crystal; space group; system; functional; remark; result; experiment
hexagonal PtAl3; P-6m2; -; DFT-r2SCAN; doubtful; density of states within about 0.2 eV of the Fermi energy 0.331 states/eV per atom; -
body-centered cubic sodium; -; +1% equibiaxial strain in (110); DFT-r2SCAN; -; "density of states within about 0.2 eV of the Fermi energy 0.443 states/eV per atom; average Fermi velocity 11.20 10⁵ m/s; unscreened plasma energy averaged over polarisation directions 6.080 eV; ρ0λ averaged over transport directions 14.43 10⁻¹⁶ Ω m²; strain energy per atom 0.065 meV per atom; ⟨σ∥⟩ (tension positive) 0.081 GPa"; unstrained Na (Im-3m): plasma energy 5.7 eV (Drude fit to optical data)
alpha-ThSi2-type lanthanum disilicide; I41/amd; -; DFT-PBE; -; density of states within about 0.2 eV of the Fermi energy 0.497 states/eV per atom; -
TaRuRhAl; P4mm; -; r²SCAN+rVV10; -; "density of states within about 0.2 eV of the Fermi energy 0.549 states/eV per atom; average Fermi velocity 4.580 10⁵ m/s"; -
cubic LuH2 (lutetium dihydride); Fm-3m; cell parameters taken from ScH2; DFT-PBEsol; -; "density of states within about 0.2 eV of the Fermi energy 0.175 states/eV per atom; average Fermi velocity 7.538 10⁵ m/s; unscreened plasma energy averaged over polarisation directions 5.516 eV; ρ0λ averaged over transport directions 12.41 10⁻¹⁶ Ω m²"; -
cubic AuCuIn; F-43m; cell parameters taken from AuAgIn; DFT (LDA); -; "density of states within about 0.2 eV of the Fermi energy 0.416 states/eV per atom; average Fermi velocity 10.41 10⁵ m/s"; -
orthorhombic TaMo3; Cmmm; -; DFT-r2SCAN; -; "density of states within about 0.2 eV of the Fermi energy 0.440 states/eV per atom; average Fermi velocity 7.305 10⁵ m/s; unscreened plasma energy averaged over polarisation directions 7.033 eV; ρ0λ averaged over transport directions 9.046 10⁻¹⁶ Ω m²"; -
Y2C; R-3m; +3% biaxial strain in the (0001) plane; DFT-PBEsol; -; "density of states within about 0.2 eV of the Fermi energy 1.026 states/eV per atom; average Fermi velocity 1.991 10⁵ m/s; unscreened plasma energy averaged over polarisation directions 2.282 eV; in-plane Drude plasma frequency 2.583 eV; ħω_p,c 1.509 eV; ρ0λ averaged over transport directions 18.98 10⁻¹⁶ Ω m²"; -
fluorite-type PtGa2; Fm-3m; 6 GPa; DFT-PBEsol; -; "density of states within about 0.2 eV of the Fermi energy 0.356 states/eV per atom; average Fermi velocity 11.14 10⁵ m/s; unscreened plasma energy averaged over polarisation directions 8.504 eV; ρ0λ averaged over transport directions 7.876 10⁻¹⁶ Ω m²"; -
trigonal AgCuSn2; P-3m1; -; DFT-r2SCAN; -; "density of states within about 0.2 eV of the Fermi energy 0.323 states/eV per atom; average Fermi velocity 11.00 10⁵ m/s"; -
Pt2Cu; P-3m1; on the lattice of Al2Cu; DFT-r2SCAN; -; "density of states within about 0.2 eV of the Fermi energy 1.149 states/eV per atom; average Fermi velocity 3.989 10⁵ m/s"; -
rhombohedral MoVC2; R-3m; -; DFT-r2SCAN; -; "density of states within about 0.2 eV of the Fermi energy 0.549 states/eV per atom; average Fermi velocity 5.312 10⁵ m/s"; -
cubic TaAg3; Pm-3m; -; DFT-PBE; -; "density of states within about 0.2 eV of the Fermi energy 1.785 states/eV per atom; average Fermi velocity 2.211 10⁵ m/s"; -
hexagonal close-packed elemental silver; -; 3 GPa; DFT-PBEsol; -; "density of states within about 0.2 eV of the Fermi energy 0.278 states/eV per atom; average Fermi velocity 13.34 10⁵ m/s; unscreened plasma energy averaged over polarisation directions 9.168 eV; in-plane Drude plasma frequency 9.179 eV; ħω_p,c 9.144 eV; ρ0λ averaged over transport directions 8.047 10⁻¹⁶ Ω m²"; Ag (Fm-3m) at ambient pressure: plasma energy 9.17 eV (Drude fit to measured dielectric function), plasma energy 9.2 eV (optical constants), plasma energy 9.2 eV (Drude fit with constant interband permittivity)
Ta; Im-3m; -; DFT-PBE; -; "density of states within about 0.2 eV of the Fermi energy 1.306 states/eV per atom; average Fermi velocity 6.105 10⁵ m/s"; -
ZrTiC; R3m; -; LAK; -; "density of states within about 0.2 eV of the Fermi energy 0.586 states/eV per atom; average Fermi velocity 3.252 10⁵ m/s"; -